Calculated properties

KCoO$_{2}$ [P4/nmm, #129]
functional: PBE
average volume per atom: 15 Å³/atom
experimental value: volume = 14.36 Å³/atom (diffraction)

Ca$_{2}$Fe$_{2}$O$_{5}$ [Cmce, #64]
functional: r2SCAN+U
average volume per atom: 12 Å³/atom
experimental value: Ca2Fe2O5 (Pnma): volume = 12.40 Å³/atom (diffraction)

TlCrCl$_{3}$ [C2/c, #15]
functional: r2SCAN+U
average volume per atom: 26 Å³/atom

Ta$_{5}$B$_{4}$C [Pmmn, #59]
functional: PBE
average volume per atom: 11 Å³/atom

Tl$_{2}$GeSiTe$_{4}$ [I$\bar{4}$2m, #121]
functional: r2SCAN+rVV10
average volume per atom: 31 Å³/atom

Zr$_{5}$Ge$_{3}$ [P6$_{3}$/mcm, #193], non-spin-polarized
functional: r²SCAN
average volume per atom: 20 Å³/atom

Rb$_{3}$FeF$_{5}$ [P4/mmm, #123]
functional: r2SCAN+U
average volume per atom: 19 Å³/atom

Zr$_{2}$TcH$_{6}$ [I4/mmm, #139]
functional: PBEsol
average volume per atom: 8 Å³/atom

BaRuP [P2$_{1}$3, #198]
functional: r2SCAN+rVV10
average volume per atom: 23 Å³/atom

Cs2MnO3 [C2/c]
functional: r2SCAN+U
average volume per atom: 20 Å³/atom

2H-LaBr$_{2}$
functional: r2SCAN+rVV10
average volume per atom: 34 Å³/atom
experimental value: volume = 33.71 Å³/atom (diffraction)

ScMo$_{2}$B$_{4}$ [Immm, #71]
functional: r²SCAN
average volume per atom: 10 Å³/atom